DFT results

At the HSE06 hybrid DFT level, InMnVH6 in #149 (remark: doubtful) shows a largest spin moment on one atom of 2.269 μB.
According to sX-LDA, MnSb4Se7 in C2/m (spins up-up-down) has a largest spin moment on one atom of 4.683 μB.
According to r2SCAN meta-GGA, KCr2F7 in Cmmm (remark: not the ground state) has a largest spin moment on one atom of 2.563 μB.
According to HISS, SrMnSb2 in #129 (+0.75% (001) biaxial strain) has a largest spin moment on one atom of 4.551 μB. Experiment gives unstrained SrMnSb2 (orthorhombic Pnma) an ordered moment of 3.8 μB (for Mn, neutron diffraction).